Computed values

* fcc copper: SCAN average volume per atom 11.3 Å³ per atom [measured: volume = 11.81 Å³/atom (diffraction)]
* Zr4Al2CN (P-3m1): PBEsol electrical resistivity at 300 K 34.7 μΩ·cm
* RbSnAs (P63mc), on the lattice of KSnAs: PBEsol ⟨d<sub>NN</sub>⟩ 2.905 Å, average distance from the Rb site to its 6 nearest neighbors 3.469 Å
* T2-MgAl2C2 (P-3m1): HSE03 theoretical electronic band gap 2.32 eV
* TiMoSi (I4<sub>1</sub>md): PBEsol theoretical electronic band gap 0.00 eV
* SrAgTeF (P4/nmm), lattice fixed to that of BaAgTeF: PBEsol (remark: doubtful) m<sub>h</sub>* (harmonic average over directions) 0.412 mₑ
* ordered Mg<sub>0.5</sub>Zn<sub>0.5</sub>O (P4/mmm): PBEsol C<sub>13</sub> 121.8 GPa, C<sub>33</sub> 280.2 GPa, C<sub>44</sub> 111.3 GPa, Poisson's ratio (Voigt–Reuss–Hill average) 0.266, polycrystalline longitudinal sound velocity 7.549 km s⁻¹, transverse acoustic velocity v<sub>T</sub> in polycrystalline form 4.260 km s⁻¹
* ordered Sn<sub>0.25</sub>Si<sub>0.75</sub> (P3m1), biaxial ε<sub>∥</sub> = -2%, (0001) plane: r2SCAN average volume per atom 22.7 Å³ per atom
* Ca<sub>3</sub>Cd<sub>2</sub>Hg (P-3m1): PBEsol polycrystalline longitudinal sound velocity 3.454 km s⁻¹, transverse acoustic velocity v<sub>T</sub> in polycrystalline form 1.990 km s⁻¹, θ<sub>D</sub> from elastic constants 221.1 K
* BaAlGeH (P3m1), +1.6% uniaxial deformation along [0001], cell otherwise fixed: PBEsol E(ε) − E(0) 0.918 meV/atom, σ (uniaxial, tension positive) 0.966 GPa
* thallium bismuth sulfide (R-3m): r2SCAN m<sub>h</sub>* (harmonic average over directions) 0.241 mₑ
* K<sub>4</sub>ClF<sub>3</sub> (Pm-3m): PBE transverse acoustic velocity v<sub>T</sub> in polycrystalline form 2.484 km s⁻¹, θ<sub>D</sub> from elastic constants 285.2 K